DFT results

SG4 run on tetragonal NiAlGe (No. 129) (remark: without LO-TO splitting) finished: highest phonon wavenumber at q = 0 (without LO–TO splitting) = 360 cm^-1
B3LYP+SOC run on tetragonal BeGaAlSe4 (No. 82), +1.6% biaxial strain in the (001) plane, other dimensions held (remark: without LO-TO splitting) finished: highest phonon wavenumber at q = 0 (without LO–TO splitting) = 449 cm^-1
MACE-MPA-0 (machine-learned potential) run on ThCr2Si2-type LaCo2P2 (No. 139) (remark: without LO-TO splitting) finished: highest phonon wavenumber at q = 0 (without LO–TO splitting) = 351 cm^-1 [expt.: highest zone-centre phonon = 347.6 cm⁻¹ (single crystal, Raman)]
HSEsol run on trigonal BaIrSnO6 (No. 149) (remark: not the ground state; without LO-TO splitting) finished: highest phonon wavenumber at q = 0 (without LO–TO splitting) = 746 cm^-1
PBEsol run on scheelite-type BaWO4 (I41/a) (remark: without LO-TO splitting) finished: highest phonon wavenumber at q = 0 (without LO–TO splitting) = 920 cm^-1 [expt.: highest zone-centre phonon = 926 cm⁻¹ (scheelite, single crystal, 300 K, Raman scattering)]
optPBE-vdW run on monoclinic Pb2Nb2O7 (No. 12) (remark: doubtful: it relaxed to a cell whose proportions differ from the given one's by over 8%; without LO-TO splitting) finished: highest phonon wavenumber at q = 0 (without LO–TO splitting) = 836 cm^-1
PBEsol run on CaY4Se7 (Cm) (remark: without LO-TO splitting) finished: highest phonon wavenumber at q = 0 (without LO–TO splitting) = 235 cm^-1
PBEsol run on trigonal MgZn2O3 (No. 156) (remark: without LO-TO splitting) finished: highest phonon wavenumber at q = 0 (without LO–TO splitting) = 582 cm^-1